Computed values

Task: estimate the HSE06@PBE result for Al2InGaO6 (R3).
Answer: calculated Eg 4.48 eV

Q: What does DFT-LDA give for PtRhAl4 (P4/mmm)?
A: The calculated Eg is 0.00 eV.

Task: estimate the HSE06@PBE result for O4 Si1 Sn1 (P21) (uniaxial strain ε = +1.5% along [001]).
Answer: calculated Eg 4.94 eV

Q: What does PBE0@PBE give for aphthitalite (K3NaS2O8)?
A: The calculated Eg is 8.22 eV.

Measurements on S1 Se1 Sn1 (alloy, P-3m1) find a band gap of 1.59 eV (nanostructure, diffuse reflectance).
Task: estimate the HSE result for S1 Se1 Sn1 (Imma).
Answer: calculated Eg 1.09 eV

Q: What does PBE+D3(BJ) give for Br1 I1 Mg1 (P3m1) (uniaxial strain ε = +0.8% along [11-20])?
A: The calculated Eg is 3.22 eV.

Task: estimate the GGA-PBE result for Li3Ag3SbAs (P3m1).
Answer: calculated Eg 0.00 eV

Q: What does HSE give for Ba3 O9 Ti2 Zr1 (P4/mmm)?
A: The calculated Eg is 3.25 eV.

Q: What does GGA-PBEsol give for La2 Ni1 S6 Zn1 (R-3)?
A: The calculated Eg is 0.00 eV.

Task: estimate the HSEsol result for calcite-type GaBO3.
Answer: calculated Eg 6.12 eV

Experimentally, O4 Ti1 Zr1 (alloy, Pbcn) has a band gap of 3.65 eV (diffuse reflectance at room temperature).
Task: estimate the HSE result for O4 Ti1 Zr1 (P-4m2).
Answer: calculated Eg 4.07 eV

Q: What does r²SCAN give for SnSiGe2 (P3m1) (P3m1 order with 100% unlike pairs)?
A: The calculated Eg is 0.00 eV.

Q: What does HSE give for Ge3Si (P63mc)?
A: The calculated Eg is 0.82 eV.

Task: estimate the HSE06@PBE result for Cl2 Se1 Sr2 (Ibam) (using the Sr2SCl2 cell parameters).
Answer: calculated Eg 3.47 eV

Task: estimate the GGA-PBE result for PtZnSn8 (C222) (on the lattice of NiZnSn8).
Answer: calculated Eg 0.00 eV

Task: estimate the HSE result for a sheet of Ge1 Sb2 Se2 Te2 (uniaxial strain εxx = +2.25%, x ∥ shortest lattice vector) (remark: doubtful: the k-points may have missed a band edge, or a crossing of bands).
Answer: calculated Eg 0.89 eV

Q: What does GFN1-xTB (tight binding) give for AlB5N6 (Cm)?
A: The calculated Eg is 3.52 eV.

Task: estimate the DFT-LDA result for Ge4 Se1 Sn1 Te4 (Cm) (-3% (100) biaxial strain) (remark: doubtful).
Answer: calculated Eg 0.20 eV

Task: estimate the DFT-LDA result for Ga1 Li3 Sr1 Te4 (P-43m).
Answer: calculated Eg 0.72 eV

Q: What does r2SCAN+rVV10 give for Re1 S4 Sn1 (P-6m2)?
A: The calculated Eg is 0.00 eV.

Task: estimate the PW91 result for a sheet of Pt3S3Te2Se (+1% biaxial strain in its plane).
Answer: calculated Eg 1.14 eV

Q: What does HSE give for S4 Sn1 Ti1 (P3m1)?
A: The calculated Eg is 1.18 eV.

Q: What does GGA-PBEsol give for La1 Li1 O7 V2 (I-4m2)?
A: The calculated Eg is 0.27 eV.

Task: estimate the WC result for Mg4Se3Te (P3m1) (+1.6% uniaxial strain along [1-100]).
Answer: calculated Eg 1.55 eV

Q: What does PBE0@PBE give for K2Ca2AsBi (P4mm)?
A: The calculated Eg is 2.09 eV.

Q: What does GGA-PBEsol give for Cr3 Hf2 N5 (I4/mmm) (remark: not the ground state)?
A: The calculated Eg is 0.00 eV.

Q: What does SCAN give for beta′-NbRu?
A: The calculated Eg is 0.00 eV.

Q: What does HSE06@PBE give for C1 Ca1 O3 (Ama2) (pressure: 5 GPa)?
A: The calculated Eg is 6.55 eV.

Task: estimate the revPBE result for Mg2 O3 Zn1 (Immm) (-1% (010) biaxial strain).
Answer: calculated Eg 2.78 eV

Experimentally, unstrained AgAlO2 (Pna21) has a band gap of 2.83 eV.
Task: estimate the HSE06@PBE result for 2H-AgAlO2 (+1.5% (0001) biaxial strain).
Answer: calculated Eg 2.88 eV

Q: What does HSE03 give for Ca1 Cl6 Pb1 Sn1 (P312)?
A: The calculated Eg is 3.58 eV.

Task: estimate the PBEsol0 result for Cl6 Sn1 Tl2 (Fm-3m).
Answer: calculated Eg 4.40 eV